senarmontite (Sb2O3) by HSE06 => lattice parameter a 11.491 Å; vs measured: a = 11.162 Å (cubic)
spinel ZnCr2S4 by OFR2 => lattice parameter a 9.912 Å; vs measured: a = 9.983 Å (spinel)
NbN [Fm-3m] by revPBE => lattice parameter a 4.436 Å; vs measured: a = 4.392 Å (NaCl type)
SmPO4 [P21/c] by HSE06 => lattice parameter a 6.352 Å, lattice parameter b 6.908 Å, unit cell dimension c 8.045 Å, lattice parameter β 125.84 °; vs measured: b = 6.888 Å (diffraction, on the paper's own axes)
B2 ScAg [Pm-3m] by vdW-DF-cx => lattice parameter a 3.386 Å; vs measured: a = 3.412 Å (diffraction)
Cl1 O1 V1 [Pmmn] by r2SCANh => lattice parameter a 3.307 Å, lattice parameter b 3.749 Å, unit cell dimension c 8.222 Å; vs measured: a = 3.78, b = 3.3, c = 7.91 Å (orthorhombic layered oxyhalide (FeOCl type), on the paper's own axes)
B3 Cr5 [I4/mcm] by PBE+D3 => lattice parameter a 5.388 Å, unit cell dimension c 9.859 Å; vs measured: a = 5.46 Å (B3 Cr5 type)
Bi1 Gd1 Pd1 [F-43m] by optB86b-vdW => lattice parameter a 6.716 Å; vs measured: a = 6.691 Å (300 K, powder X-ray diffraction)
β-Na2S2 [P63/mmc] by revTPSS => lattice parameter a 4.494 Å, unit cell dimension c 10.243 Å; vs measured: a = 4.494, c = 10.228 Å (β, Li2O2 type, X-ray diffraction)
inverse Heusler Fe2CoGa by PBEsol => lattice parameter a 5.637 Å
Au1 Ga2 [Fm-3m] by RPBE => lattice parameter a 6.281 Å; vs measured: a = 6.07 Å (fluorite type (C1))
alpha-CsCl by optB88-vdW => lattice parameter a 4.104 Å; vs measured: a = 4.118 Å (CsCl type)